Calculated properties

1. Sc2VCo3 (R-3m): r²SCAN quadrupole coupling size (V) 1.97 MHz, highest NQR line (V) 0.423 MHz, field gradient Vzz (Co) 5.08 ×10²¹ V/m², field gradient's asymmetry (Co) 0.19, quadrupole coupling size (Co) 51.6 MHz, highest NQR line (Co) 11.0 MHz
2. Hf2BTe (R-3m): r²SCAN reflectance (450 nm) 39 %, reflectance (550 nm) 35 %, reflectance (633 nm) 42 %, reflectance (650 nm) 43 %
3. RbNaPbO3 (C2/c): r²SCAN energy above hull 31 meV/atom, cohesive energy 3.58 eV/atom, density 5.83 g/cm³, formation energy with spin-orbit coupling -1.356 eV/atom
4. EuPd (Cmcm): r²SCAN+U mean spins with what they induce (Eu) 7.08 μB
5. Tl3ErBi2S6 (C2/m): HSE06 (remark: 4f levels left out) calculated band gap 1.49 eV
6. Ag2WO2F4 (Pbcn): r²SCAN volume 15.2 Å³/atom
7. V2PdC (R-3m): r²SCAN mean Bader basin volume (V) 9.1 Å³, mean Bader basin volume (Pd) 18.7 Å³, mean Bader basin volume (C) 10.2 Å³
8. Sb2SeS2 (R-3m): GW (G0W0@r²SCAN) calculated band gap 0.81 eV [measured: Sb2SeS2 (alloy, Pnma): band gap = 1.42 eV (film, optical transmission)]
9. MnCr4Te8 (R-3m): r²SCAN+rVV10 formation energy -0.42 eV/atom
10. LaPdSn2 (Cmcm): r²SCAN formation energy -0.85 eV/atom
11. BiO2 (C2/c): r²SCAN elastic constant (C44) 69.1 GPa, elastic constant (C55) 58.5 GPa, elastic constant (C66) 37.2 GPa, elastic constant (C15) -27.2 GPa, elastic constant (C25) -1.4 GPa, elastic constant (C35) -42.8 GPa
12. ZrSb4O12 (I4/mmm): r²SCAN distance to the next valence band 0.09 eV
13. RbMgFe2Br8 (P1): HSE06 calculated least direct gap 2.24 eV
14. Zn2Ni11O13 (Immm): r²SCAN+U shifted to the HSE06 gap refractive index at 589 nm (along a) 2.23, refractive index at 589 nm (along b) 2.24, refractive index at 589 nm (along c) 2.24
15. RhPt (C2/m): r²SCAN interband ε2 (0.5 eV) 198, interband ε2 (0.75 eV) 88, interband ε2 (1 eV) 60, interband ε2 (1.25 eV) 46, interband ε2 (1.5 eV) 37, interband ε2 (2 eV) 26
16. TiCrIr2B2 (P-62m): r²SCAN mean Bader basin volume (Ti) 8.6 Å³, mean Bader basin volume (Cr) 8.8 Å³, mean Bader basin volume (Ir) 17.4 Å³, mean Bader basin volume (B) 7.8 Å³
17. MgGaF5 (C222_1): HSE06 calculated band gap 8.34 eV
18. Ba3Sr2Cu (C2/m): r²SCAN quadrupole coupling size (Cu) 4.68 MHz, highest NQR line (Cu) 2.57 MHz
19. C7H10S2 (Fdd2): r²SCAN+rVV10 electrons per atom (filled shells, C 2p) 3.1, electrons per atom (filled shells, H 1s) 0.7, band centre from the valence band top (filled shells, H 1s) -5.95 eV, electrons per atom (filled shells, S 3p) 4.2, band centre from the valence band top (filled shells, S 3p) -2.58 eV
20. Ti2Cr4Ge3C3 (C2/c): r²SCAN field gradient Vzz (Ti) -1.05 ×10²¹ V/m², field gradient's asymmetry (Ti) 0.52, quadrupole coupling size (Ti) 6.25 MHz, highest NQR line (Ti) 1.30 MHz
21. Y5Ru4Ag (P4/mmm): r²SCAN unscreened plasma energy of free electrons 4.99 eV, least unscreened plasma energy over polarisations 4.80 eV, lowest plasmon 11.61 eV, plasmonic quality −ε1/ε2 at 633 nm 0.09, sunlight absorbed by an opaque piece 41 %, daylight through a 10 nm film 34 %
22. ordered Mg7In0.5Al0.5 (P4/mmm): r²SCAN states at the Fermi level per eV per atom of its element (In 5s) 0.054, states at the Fermi level per eV per atom of its element (In 5p) 0.55, states at the Fermi level per eV per atom of its element (Al 3p) 0.60
23. Ba3Ga2 (C2/c): r²SCAN bulk modulus 22 GPa
24. SrIr2Ga3 (Cmcm): r²SCAN field gradient Vzz (Sr) -4.76 ×10²¹ V/m², field gradient's asymmetry (Sr) 0.63, quadrupole coupling size (Sr) 35.1 MHz, highest NQR line (Sr) 5.65 MHz